First-principles data

PBE gives NbIr (Pmma) (on the lattice of WIr) (remark: doubtful) a mean carrier speed at the Fermi energy of 4.394 10⁵ m/s.
PET-MAD-S 1.6 (machine-learned potential) gives 2H-AlN (-3% uniaxial strain parallel to [1-100]) a mean κ_lat (T = 300 K) of 298.4 W/(m·K), a lattice contribution to the thermal conductivity normal to the c axis at 300 K of 302.6 W/(m·K), a c-axis component of the lattice thermal conductivity tensor at 300 K of 289.8 W/(m·K) and an isotropic average of the lattice thermal conductivity tensor at 300 K in the absence of isotopic disorder of 298.7 W/(m·K). Experiment gives unstrained AlN (2H, P63mc) a thermal conductivity of 2.85 W/(cm K), or 285 W/(m K). Experiment gives unstrained AlN (P63mc) a thermal conductivity of 285 W/(m K) (300 K). Experiment gives unstrained AlN (wurtzite, P63mc) a thermal conductivity of 260 W/(m K).
PBEsol predicts that AlB2-type TiB2 (+1.2% uniaxial strain parallel to [1-100]) has a unit-cell parameter a of 3.044 Å, a c lattice constant of 3.177 Å, a density ρ of 4.555 g cm⁻³, a mean distance to the closest neighbouring atom of 1.952 Å, a shortest Ti–X distance (X in the first shell) of 2.360 Å and a longest Ti bond length in the first coordination shell of 2.374 Å. Experiment gives unstrained TiB2 (P6/mmm) a density of 4.48 g/cm³ (bulk ceramic). Experiment gives unstrained TiB2 (hexagonal, P6/mmm) a = 3.028 Å.
LDA gives rock-salt PbTe (Fm-3m, No. 225) a bulk modulus B0 of 50 GPa. Experimentally, PbTe (Fm-3m) has a bulk modulus of 39.8 GPa.